Simulation summary

r2SCAN+rVV10 run on In3Ga4AlSe12S8 (P1) finished: mean atomic volume = 25 Å3/atom
r2SCANh run on Ti4AgLaBa2O12 (Amm2) finished: mean atomic volume = 12 Å3/atom
r2SCAN meta-GGA run on AuPd3La3PbO10 (Pm) finished: mean atomic volume = 14 Å3/atom
r2SCAN meta-GGA run on Mg2BeB3CN (P3m1) finished: mean atomic volume = 8 Å3/atom
r2SCAN+rVV10 run on ordered Cd0.5Zn0.5Sb2 (P41) finished: mean atomic volume = 33 Å3/atom
r2SCAN+U run on MoTiGdO6 (P212121) finished: mean atomic volume = 12 Å3/atom
HSE06 hybrid DFT run on RuTiYO6 (P2/c) finished: mean atomic volume = 12 Å3/atom
r2SCAN meta-GGA run on Mg2OsH6 (Fm-3m) finished: mean atomic volume = 8 Å3/atom
r2SCAN meta-GGA run on MnSi4P5 (P1) finished: mean atomic volume = 16 Å3/atom
r2SCAN meta-GGA run on AgAuIn2S4 (I-4) finished: mean atomic volume = 24 Å3/atom
r2SCAN meta-GGA run on PdRuMgSb (P4/nmm) finished: mean atomic volume = 16 Å3/atom
HSE06 hybrid DFT run on BiPb2TlCs4O6 (P21) finished: mean atomic volume = 28 Å3/atom
r2SCAN meta-GGA run on MnSiP5 (Cm) finished: mean atomic volume = 15 Å3/atom
r2SCAN meta-GGA run on Nb2N (Pnnm) finished: mean atomic volume = 13 Å3/atom
r2SCAN meta-GGA run on NiYH3 (Cmcm) finished: mean atomic volume = 9 Å3/atom
r2SCAN+rVV10 run on BiHgSb (Cm) finished: mean atomic volume = 30 Å3/atom
r2SCAN meta-GGA run on BC2N (R3m) finished: mean atomic volume = 6 Å3/atom
r2SCAN meta-GGA run on Ir2TaScSb2 (I-42d) finished: mean atomic volume = 20 Å3/atom
r2SCAN+rVV10 run on ZrTe3 (P21/m) finished: mean atomic volume = 30 Å3/atom [observed: volume 28.95 Å³/atom (293 K, diffraction)]
r2SCAN meta-GGA run on Sc2CdO4 (Pnma) finished: mean atomic volume = 12 Å3/atom
r2SCAN0 run on K2Hf3O8 (P21/m) finished: mean atomic volume = 17 Å3/atom
r2SCAN meta-GGA run on η-Mn3N2 finished: mean atomic volume = 11 Å3/atom
r2SCAN meta-GGA run on Pd2B2O5 (Pmma) finished: mean atomic volume = 15 Å3/atom
r2SCAN meta-GGA run on MoRb2O4 (Fd-3m) finished: mean atomic volume = 20 Å3/atom [observed: MoRb2O4 (C2/m): volume 20.24 Å³/atom (diffraction)]